First-principles data

tetragonal La2Sc2Ge2N (100) (space group I4/mmm), 6.5 Å film
functional: DFT (PBEsol)
electronic DOS in a window of about ±0.2 eV centered on the Fermi energy: 0.998 states/eV per atom

orthorhombic Rb5Au3O2 (100) (space group Pbam), 11.0 Å film
functional: hybrid DFT (HSE06)
E_surf: 0.23 J/m^2

monoclinic MgCd3SeSTe2 (space group Cm)
functional: PET-OMat-S (machine-learned potential)
vt (polycrystal): 1.749 km/s
ΘD (elastic): 185.8 K

monoclinic NaSnF2Cl (001) (space group P21/m), 7.7 Å film
functional: HISS
ionization energy: 6.94 eV

hexagonal ScRhGe (space group P-62m)
functional: hybrid DFT (HSE06)
electronic DOS in a window of about ±0.4 eV centered on the Fermi energy: 0.271 states/eV per atom

orthorhombic Ga7AsSb6 (space group Imm2), neutral point defect As(Sb) (site 2 of 3), 28-atom cell, from the pure elements
functional: r²SCAN+SOC
remark: doubtful: it includes the strain energy of another functional's geometry
formation enthalpy: -0.28 eV

orthorhombic La2PtNi3As4 (space group C222), point defect Ag(Ni) (5-fold site), 1 in 9
functional: DFT (r2SCAN)
ΔE_sub: 1.24 eV

triclinic Pd8AuSn2 (space group P-1), point defect In(Sn), 1 in 6
functional: hybrid DFT (HSE06)
remark: doubtful: it includes the strain energy of another functional's geometry
ΔE_sub: 0.10 eV

Si (space group P43212)
functional: DFT (PBEsol)
photon energy at which the absorption coefficient reaches 10 μm⁻¹: 1.656 eV
reflectivity at 589 nm: 61.36 %
refractive index at a wavelength of 589 nm: 7.041
optical constant k at λ = 589 nm: 2.869
refractive index at a wavelength of 193 nm: 0.659
optical constant k at λ = 193 nm: 2.731
experiment: Si (diamond cubic, Fd-3m): refractive index = 3.375 (at 10000 nm, 20 K)

Cu2NiO3 (space group Pmmn)
functional: DFT (r2SCAN)
remark: not the ground state
net magnetization: 0.41 μ_B/atom

triclinic Ta3Si (space group P1), point defect Nb(Ta) (4-fold site), 1 in 24
functional: hybrid DFT (HSE06)
electronic DOS in a window of about ±0.4 eV centered on the Fermi energy: 0.476 states/eV per atom

tetragonal La5YAg4 (space group P4/mmm)
functional: HISS
electronic DOS in a window of about ±0.2 eV centered on the Fermi energy: 0.735 states/eV per atom

Rb2TiBr4I2 (space group C2/m)
functional: DFT (PBEsol)
computed direct band gap: 1.141 eV

Ga4AlP3As2 (space group R3m)
functional: MACE-MPA-0 (machine-learned potential)
volume per atom: 21.9 Å³ per atom

trigonal TaSnSSe3 (space group P3m1), neutral point defect Sn(Ta), 24-atom cell
functional: r²SCAN+D3(BJ)
average nearest-neighbor outward relaxation at the defect site: 0.093 Å
max. displacement of host atoms: 0.131 Å

rhombohedral Zr2W2C3 (11-20) (space group R-3m), 7.8 Å film
functional: HSE12s
remark: doubtful: the cells may differ in a second way, such as a distortion that only some of them made, so their differences needn't come from the stated change
electronic DOS in a window of about ±0.2 eV centered on the Fermi energy: 0.147 states/eV per atom

ZrMnGe, (001) slab, about 14 Å thick (on the ordered crystal's own axes)
functional: HSEsol
net magnetization: 0.92 μ_B/atom

triclinic Pb3CdSn2Se6 (space group P1), point defect Ga(Pb) (site 1 of 3), 1 in 6
functional: MACE-MPA-0 (machine-learned potential)
ΔE_sub: 0.53 eV

tetragonal Fe4PtPd2Ni3 (110) (space group P4mm), 3.7 Å film
functional: PET-OMat-S (machine-learned potential)
E_surf: 2.02 J/m^2

Ga6PAs2Sb3 (space group P3m1), neutral H interstitial, 36-atom cell, from the pure elements
functional: DFT (PBEsol)
formation enthalpy: 1.26 eV

tetragonal Ir5Rh4 (100) (space group I4/mmm), 4.0 Å film
functional: optB88-vdW
WF: 4.65 eV

FeSn4 (space group P4/mcc), (101) surface, 4.2 Å film
functional: DFT (r2SCAN)
remark: doubtful: it includes the strain energy of another functional's geometry
E_surf: 0.41 J/m^2

tetragonal ordered ScSe0.8S0.2 (space group I4/m)
functional: hybrid DFT (HSE06)
remark: doubtful: it includes the strain energy of another functional's geometry
formation energy per atom: -1.82 eV/atom

Hf2TiS2Se4, As substituting for S in a sheet, 1 in 6
functional: MS-B86bl
WF: 5.72 eV